an optimally tuned hybrid run on trigonal KNa5O3 [P3m1] finished: calculated Eg = 4.01 eV
DD-RSH-CAM with spin-orbit coupling run on Lu2O2S [P-3m1] finished: calculated Eg = 4.74 eV; vs measured: optical gap = 4.48 eV (at an unstated temperature, by diffuse reflectance, on a powder)
HSE06 run on orthorhombic CuGaO2 [Pna21] finished: calculated Eg = 1.56 eV; vs measured: band gap = 1.47 eV (powder, diffuse reflectance absorption edge)
DD-r2SCANH with spin-orbit coupling run on tetragonal SrCuSF [P4/nmm] finished: calculated Eg = 3.65 eV; vs measured: band gap = 3.1 eV
r2SCAN run on Na5VO4F2 [P21] finished: calculated Eg = 4.34 eV
HSE06 run on tetragonal CaYON [P4/mmm] finished: calculated Eg = 1.75 eV
r2SCAN+rVV10 run on rhombohedral La2NiMnO6 [R-3] finished: calculated Eg = 1.65 eV; vs measured: La2NiMnO6 (P21/c): optical gap = 1.42 eV (assuming direct allowed transitions, at an unstated temperature, from a Tauc plot of absorption, on a polycrystal)
HSE06 run on cubic Cs2LiAgH4 [F-43m] finished: calculated Eg = 4.07 eV
HSE06 run on monoclinic PdBr2 [C2/m] finished: calculated Eg = 1.70 eV
DD-RSH-CAM with spin-orbit coupling run on chalcopyrite LiGaSe2 finished: calculated Eg = 3.91 eV; vs measured: band gap = 3.3 eV (powder, diffuse reflectance)
r2SCAN run on cubic SmAg3(PO4)3 [Fm-3c] (remark: 4f levels left out) finished: calculated Eg = 0.77 eV
rev-vdW-DF2 run on orthorhombic Pb2Bi2O4S [Cmmm] finished: calculated Eg = 0.48 eV
HSE06 run on monoclinic YHfTaO6 [Cc] finished: calculated Eg = 5.80 eV
PBE run on tetragonal NaBF4 [I41/a] finished: calculated Eg = 7.62 eV
DD-RSH-CAM with spin-orbit coupling run on orthorhombic CaInI3 [Cmcm] finished: calculated Eg = 4.00 eV
r2SCAN+rVV10 run on hexagonal Sc3BeB4C [P-6] finished: calculated Eg = 0.00 eV
HSE06 run on orthorhombic TaO(BO3) [Pmma] finished: calculated Eg = 4.64 eV
HSE06 run on orthorhombic MgTiMo2O6 [Imm2] finished: calculated Eg = 1.63 eV
DD-r2SCANH with spin-orbit coupling run on orthorhombic CsGeCl3 [Cmc21] finished: calculated Eg = 6.36 eV
HSE06 run on YBO3 [Pnma] finished: calculated Eg = 6.52 eV
r2SCAN+rVV10 run on Co2OCl2 [I-4m2] finished: calculated Eg = 1.39 eV
r2SCAN run on tetragonal CrO [P42/mmc] finished: calculated Eg = 1.04 eV
DD-r2SCANH with spin-orbit coupling run on double perovskite Ba2ScTaO6 [Fm-3m] finished: calculated Eg = 5.47 eV; vs measured: band gap = 4.66 eV (powder, diffuse reflectance)
HSE06 run on monoclinic BiAuO2 [C2/c] finished: calculated Eg = 1.99 eV
r2SCAN+rVV10 run on BaZnAl [Pnma] finished: calculated Eg = 0.00 eV
PBE run on trigonal Cs3Bi2I6Cl3 [P-3m1] finished: calculated Eg = 2.10 eV; vs measured: band gap = 2.07 eV
r2SCAN0 run on cubic GaTaF6 [Fm-3m] finished: calculated Eg = 6.61 eV
r2SCAN run on cubic Mn4Ni3CuP4 [P-43m] finished: calculated Eg = 0.00 eV
r2SCAN run on In3S4 [Fd-3m], no spin finished: calculated Eg = 0.00 eV
an optimally tuned hybrid with spin-orbit coupling run on orthorhombic TlI [Cmcm] finished: calculated Eg = 2.59 eV; vs measured: band gap = 2.8 eV
r2SCAN run on D0a TaNi3 finished: calculated Eg = 0.00 eV
r2SCAN run on Rb2NiF5 [P4/mmm] finished: calculated Eg = 1.35 eV